Within DFT-r2SCAN, Li13Cr3Mn2Si10HF10 in P4/mmm, #123 is found to have an E_f of -1.7 eV atom⁻¹. Within DFT-r2SCAN, the sodium barium oxide NaBa3O2 in Pmmn, #59 is found to have a volumetric mass density of 3.15 g/cc, a ΔE vs. competing phases of 69 meV per atom, an atomization energy per atom of 3.95 eV atom⁻¹ and a density of states at the Fermi energy of 0.30 per eV per atom. the europium tantalum tungsten sulfide EuTa2WS6 in Amm2, #38 (temperature: 300) was studied in Boltzmann equation in PET-OMat, on a structure that the potential relaxed and DFT didn't, where its relative contribution of four-phonon processes to the scattering of heat-carrying modes at 300 K, from the Boltzmann transport equation with a machine-learned potential equals 8.4 %, its mean free path above which phonons carry half of the heat at 300 K (Boltzmann transport, machine-learned potential) equals 51.6 nm, its BTE-calculated a-axis lattice thermal conductivity κ_L at T = 300 K using a machine learning potential (MLP) equals 1.99 W/m·K, its lattice thermal conductivity along the b axis at 300 K from the Boltzmann transport equation with a machine-learning potential equals 10.12 W/m·K and its c-axis lattice thermal conductivity at 300 K from the Boltzmann transport equation with a machine-learned potential equals 11.46 W/m·K. Fe7Ga5Al19 intermetallic in Pm, #6 was studied in DFT-r2SCAN, where its modulus of rigidity (G) equals 72 GPa and its Young modulus equals 184 GPa. the yttrium thorium nitride YTh5N4 in P-3m1, #164 was studied in DFT-r2SCAN, where its net spin moment equals 0.0 μB/atom. In experiments on MgWO4 (P2/c), the refractive index is 1.988 (at 633 nm, least principal value, prism coupler). Within r2SCAN, of the electrons alone, at long wavelengths, MgWO4 in P-1 is found to have a n_max − n_min of 0.092 and an optical index n of 1.618. Within DFT-r2SCAN, CoAl4 intermetallic in Cmmm, #65 is found to have a square root of the Fermi-surface average of v_F² of 7.83 10⁵ m/s, a plasma frequency along the a axis of 5.84 eV, a b-axis plasma frequency of 3.62 eV and a plasma energy along the c direction of 4.31 eV. the platinum boride PtB in P-3m1, #164 was studied in r2SCAN, with independent particles, where its imaginary refractive index k of the film at 193 nm equals 1.84 and its refractive index n of the film at 193 nm equals 2.02. the rubidium lead germanide Rb2PbGe in C2, #5 was studied in r2SCAN+rVV10, where its computed smallest direct gap equals 1.05 eV. When CaTiO3 (perovskite, optically isometric) is measured, the refractive index is 2.38 (at 589 nm, stabilised by a few per cent calcium aluminate in solid solution). When CaTiO3 (perovskite, orthorhombic, Pnma) is measured, the size of the birefringence is 0.002 (single crystal, at 589 nm). Within r2SCAN, of the electrons alone, at long wavelengths, the calcium titanium oxide CaTiO3 in Pna2_1, #33 is found to have an optical index n of 2.309 and a n_max − n_min of 0.045. The (104) surface of Fe3Co3Rh2 in P4/mmm was studied in DFT-r2SCAN, where its surface formation energy equals 2.3 J/m². Within DFT-r2SCAN, CaPrMgFeO6 in P2_1, #4 is found to have a modulus of rigidity (G) of 84 GPa and a Young modulus of 215 GPa. CsFeAlH6 in P312 was studied in r2SCAN+rVV10, where its cell volume per atom equals 12 Å^3/atom. Within DFT-HSE06, ZrPtCd2 intermetallic in F-43m, #216 is found to have an E_f of -0.5 eV atom⁻¹. Ba3W2O9 in R-3c was studied in DFT-HSE06, where its computed smallest direct gap equals 5.07 eV and its computed energy gap including spin-orbit interaction equals 4.97 eV. Ba3MgTiWO9 in P6_3mc, #186 was studied in DFT-HSE06, where its net spin moment equals 0.0 μB/atom. ordered Cs1.5K0.5HfO3 in P-1, #2 was studied in DFT-r2SCAN, where its cell volume per atom equals 21 Å^3/atom. CsGa2SbTe2 in P-4m2, #115 was studied in DFT-HSE06, where its computed smallest direct gap equals 0.97 eV and its computed energy gap including spin-orbit interaction equals 0.74 eV. Zr2NbC2N in Immm, #71 was studied in DFT-PBEsol, where its cell volume per atom equals 12 Å^3/atom. Within r2SCAN+rVV10, PtGeS in P213 is found to have a modulus of rigidity (G) of 89 GPa and a Young modulus of 224 GPa. Within DFT-HSE06, Mg3H2O2 in R-3m is found to have a computed smallest direct gap of 6.25 eV. The (103) surface plane of erbium nickel phosphide ErNi2P2 in I4/mmm, #139 (treated as non-magnetic) was studied in DFT-r2SCAN, where its workfunction equals 4.1 eV. Within r2SCAN+U, Cu2HgO4 in I41/a is found to have a volumetric mass density of 8.38 g/cc. WMo2Tc3Al intermetallic in P4_2/mmc, #131 was studied in DFT-r2SCAN, where its cell volume per atom equals 15 Å^3/atom. Within DFT-r2SCAN, LiRh3Ge6 in P-3m1 is found to have a net spin moment of 0.0 μB/atom. Within DFT-r2SCAN, LaZn2PN4 in I-42m, #121 is found to have a net spin moment of 0.0 μB/atom. Within Meep, on r2SCAN, the hafnium aluminum nitride Hf5Al3N in P6_3/mcm, #193 is found to have an ER of the wire-grid polarizer (WGP) at 365 nm of 26.7 dB and a TM transmittance of the wire-grid polarizer at 365 nm of 65 %. Tl4MgNb2O8 in P-31m was studied in DFT-HSE06, where its E_f equals -1.9 eV atom⁻¹. Within r2SCAN+rVV10, LiAgIn2Te4 in I-4 is found to have a computed smallest direct gap of 1.28 eV. Zn2SbAs in P212121 (temperature: 600, bands: hse06, carriers: electrons, doping: 19) was studied in perturbation theory (r2SCAN), where its high-frequency dielectric constant ε_∞ used in the AMSET calculation equals 20.0. Experimentally, MoN (phase not stated) has a density of 9.18 g/cm³. Within r2SCAN+rVV10, δ1-MoN is found to have a volumetric mass density of 9.11 g/cc, a ΔE vs. competing phases of 129 meV per atom, an atomization energy per atom of 5.88 eV atom⁻¹ and a density of states at the Fermi energy of 0.52 per eV per atom. Within DFT-r2SCAN, Mn2IrBe3 intermetallic in P6_3/mmc, #194 is found to have a compression modulus of 128 GPa.